Calculations on SmNbO₄ (C2/c, #15) with r2SCAN yield a static k value of 20.2. Experiment gives SmNbO4 (C2/c) a static permittivity of 17.3 (polycrystal, 95.6% dense, Hakki-Coleman microwave resonator).
With HSEsol, we obtain for C (Fd-3m) a static k value of 5.6. Experimentally, it has a static permittivity of 5.5 (diamond, undoped).
Calculations on CsCl-type CsI with r2SCAN0 yield a static k value of 7.0. As measured, CsI (Pm-3m) has a static permittivity of 6.31.
With PBE, we obtain for CuSO4 (Pnma) a static k value of 11.9. When CuSO4 (Pnma) is measured, the static permittivity is 10.3 (293 K, anhydrous).
Calculations on zinc-blende ZnS (F-43m) with HSE06 yield a static k value of 8.3. Measurements on ZnS (F-43m) find a static permittivity of 8.6 (β, 300 K).
Calculations on PbO (P4/nmm, #129) with BLYP (remark: it relaxed far from the starting structure) yield a static k value of 7.3. In experiments on it, the static permittivity is 25.9 (tetragonal).
With r2SCANh, we obtain for 6H-perovskite Ba₃ZnSb₂O₉ a static k value of 19.0. When Ba3ZnSb2O9 (P63/mmc) is measured, the static permittivity is 13 (ceramic, at 7.7 GHz).
Calculations on chalcopyrite AgGaSe₂ with HSE06 yield a static k value of 9.7. In experiments on it, the static permittivity is 12 (single crystal, along c, unclamped).
With HSE06+D3, we obtain for CaGa2O4 (Pna21) a static k value of 11.3. As measured, CaGa2O4 (phase not stated) has a static permittivity of 10.6 (ceramic, microwave frequency, sintered at 1275 C).
Calculations on CdCr₂Se₄ spinel with HSE06+D3 (remark: D3 may have made this false) yield a static k value of 10.8. In the lab, it shows a static permittivity of 14.9 (spinel, 80 K).
With HSE06+D3, we obtain for α-BeO a static k value of 6.7. As measured, it has a static permittivity of 6.5 (wurtzite, 293 K, at 1 MHz).
With HSEsol, we obtain for β-GaS a static k value of 7.5. In experiments on it, the static permittivity is 8.63 (average over crystal directions).
Calculations on KF (Fm-3m) with HSEsol yield a static k value of 5.8. Experimentally, it has a static permittivity of 5.46.
Calculations on ReO3-type ScF₃ with PBE yield a static k value of 8.7.
Calculations on Ca2Mg5Si8O22(OH)2 (C2/m) with r2SCAN0 yield a static k value of 6.3. In the lab, it shows a static permittivity of 7.6 (tremolite).
With r2SCAN+rVV10, we obtain for fluorite CdF₂ (Fm3̄m, #225) a static k value of 7.5. Experimentally, CdF2 (Fm-3m) has a static permittivity of 8.33 (fluorite, 298 K).